DFT results

## Rb4CdCl6 (R-3c)
DFT (r2SCAN) results
formation energy: -2.0 eV/atom
observed: formation enthalpy = -2180 kJ/mol, or -2.054 eV per atom (by solution calorimetry)

## cubic silver(I) molybdate
r2SCAN+rVV10 results
formation energy: -1.3 eV/atom
observed: formation enthalpy = -840.9 kJ/mol

## Al4SiO8 (C2/m)
r2SCAN+rVV10 results
formation energy: -3.2 eV/atom

## As3Te2S (P-3m1)
vdW-DF-cx results
formation energy: 0.0 eV/atom

## Bi2MoO6 (Cmce)
DFT (r2SCAN) results
formation energy: -1.7 eV/atom

## La3Ga4Ge4 (P2/m)
DFT (r2SCAN) results
formation energy: -0.7 eV/atom

## Al2Si2O7 (C2/c)
hybrid DFT (HSE06) results
formation energy: -3.0 eV/atom
observed: Al2Si2O7 (metakaolinite): formation enthalpy = -792.7 kcal/mol (298 K)

## ZrFe3Si2 (P6/mmm)
DFT (r2SCAN) results
formation energy: -0.5 eV/atom

## Ba3Rh2In2 (Pbcm)
r2SCAN+rVV10 results
formation energy: -0.4 eV/atom

## Sr2Cd6In (P-3m1)
DFT (r2SCAN) results
formation energy: -0.3 eV/atom

## BiSnO2Cl (I4mm)
HSE06+D3 results
formation energy: -1.3 eV/atom

## Zr5Ge2Sb2 (Cmce)
r2SCAN+rVV10 results
formation energy: -0.9 eV/atom

## L12 NiPt3
DFT (r2SCAN) results
formation energy: -0.1 eV/atom

## CrTiVS4 (Cm)
DFT (r2SCAN) results
formation energy: -1.3 eV/atom

## magnesium fluorotitanate (MgTiF6) (R-3)
r2SCAN+U+rVV10 results
formation energy: -3.7 eV/atom

## Ba2InGaO5 (Imma)
DFT (r2SCAN) results
formation energy: -2.5 eV/atom

## Zr5O2 (C2/c)
DFT (r2SCAN) results
formation energy: -1.7 eV/atom

## La8NiIr5 (I-4)
DFT (r2SCAN) results
formation energy: -0.7 eV/atom

## LaIr2Zn4 (I4/mmm)
DFT (r2SCAN) results
formation energy: -0.4 eV/atom

## Li8Au (I4/mmm)
DFT (r2SCAN) results
formation energy: -0.2 eV/atom

## CoAl6Ge2 (P-62m)
r2SCAN+rVV10 results
formation energy: -0.1 eV/atom

## Mn13Ge2 (P-1)
DFT (r2SCAN) results
formation energy: 0.0 eV/atom

## Mg3Au2 (I4/mmm)
DFT (r2SCAN) results
formation energy: -0.5 eV/atom

## Cu5As (Cmmm)
r2SCAN+rVV10 results
formation energy: 0.0 eV/atom